{"compound": "Ni3FeTe4", "space_group": "No. 215", "method": "DFT-r2SCAN", "largest spin moment within a sphere [μB]": 2.91}
{"compound": "CoNiSi", "space_group": "No. 62", "method": "DFT-r2SCAN", "largest spin moment within a sphere [μB]": 1.20, "best other order less best altermagnet [meV per magnetic atom]": -91}
{"compound": "Mg3MnPd4", "space_group": "No. 123", "method": "DFT-r2SCAN", "largest spin moment within a sphere [μB]": 4.21}
{"compound": "orthorhombic CuGeO3", "space_group": "Pmma", "method": "r2SCAN+rVV10", "largest spin moment within a sphere [μB]": 0.69, "best other order less best altermagnet [meV per magnetic atom]": -22}
{"compound": "EuCu2Ge2", "space_group": "No. 139", "method": "DFT-r2SCAN", "largest spin moment within a sphere [μB]": 6.73, "expt.": "ordered moment 6.7 μB (polycrystal, for Eu, 5 K, neutron powder diffraction)"}
{"compound": "Cu2NiO4", "space_group": "No. 43", "method": "r2SCAN+U", "largest spin moment within a sphere [μB]": 1.65, "best other order less best altermagnet [meV per magnetic atom]": -4.2}
{"compound": "Mn2CoGe", "space_group": "Imm2", "method": "DFT-r2SCAN", "largest spin moment within a sphere [μB]": 3.50}
{"compound": "ZnFeGeO4", "space_group": "No. 91", "method": "r2SCAN+U", "largest spin moment within a sphere [μB]": 3.45, "best other order less best altermagnet [meV per magnetic atom]": -2.4}
{"compound": "NpPd2Ge2", "space_group": "No. 139", "method": "DFT-r2SCAN", "largest spin moment within a sphere [μB]": 3.84}
{"compound": "La2CuTiO6", "space_group": "No. 14", "method": "r2SCAN+U", "largest spin moment within a sphere [μB]": 0.72, "best other order less best altermagnet [meV per magnetic atom]": -4.2}
{"compound": "RbCmSe4", "space_group": "No. 125", "method": "r2SCAN+rVV10", "largest spin moment within a sphere [μB]": 6.80}
{"compound": "BiCuNiO4", "space_group": "No. 74", "method": "r2SCAN+U", "largest spin moment within a sphere [μB]": 1.69, "best other order less best altermagnet [meV per magnetic atom]": -9.8}
{"compound": "NpFe2Si2", "space_group": "No. 139", "method": "DFT-r2SCAN", "largest spin moment within a sphere [μB]": 3.55}
{"compound": "Gd5O4(TeO3)2Br3", "space_group": "No. 12", "method": "DFT-r2SCAN", "largest spin moment within a sphere [μB]": 6.88}
{"compound": "Ba3Ir2O9", "space_group": "No. 167", "method": "DFT-r2SCAN", "largest spin moment within a sphere [μB]": 0.95, "best other order less best altermagnet [meV per magnetic atom]": -43}
{"compound": "Sc3Co2Sn3", "space_group": "Cmcm", "method": "DFT-r2SCAN", "largest spin moment within a sphere [μB]": 1.14}
{"compound": "NaTi8O13", "space_group": "No. 1", "method": "r2SCAN+U", "largest spin moment within a sphere [μB]": 0.65}
{"compound": "PbIrCl6", "space_group": "No. 2", "method": "r2SCAN+rVV10", "largest spin moment within a sphere [μB]": 0.48, "best other order less best altermagnet [meV per magnetic atom]": -11}
{"compound": "CaLa2Y2", "space_group": "No. 166", "method": "DFT-r2SCAN", "largest spin moment within a sphere [μB]": 0.06}
{"compound": "CoF2 (cobalt(II) fluoride)", "space_group": "No. 60", "method": "r2SCAN+U", "largest spin moment within a sphere [μB]": 2.64, "mean spin splitting in the top 1 eV of filled states [eV]": 0.021, "mean spin splitting in the bottom 1 eV of empty states [eV]": 0.010, "best other order less best altermagnet [meV per magnetic atom]": 3.8, "expt.": "CoF2 (rutile, P42/mnm): ordered moment 2.57 μB (powder, for Co, neutron diffraction)"}
{"compound": "Ag2Co3(P2O7)2", "space_group": "No. 2", "method": "r2SCAN+U", "largest spin moment within a sphere [μB]": 2.65}
{"compound": "Mg3MnO4", "space_group": "I4/mmm", "method": "r2SCAN+U", "largest spin moment within a sphere [μB]": 4.16}
{"compound": "Ba3InRuIrO9", "space_group": "No. 186", "method": "DFT-r2SCAN", "largest spin moment within a sphere [μB]": 1.14, "best other order less best altermagnet [meV per magnetic atom]": -18}
{"compound": "2H-vanadium diselenide", "method": "r2SCAN+rVV10", "largest spin moment within a sphere [μB]": 1.05}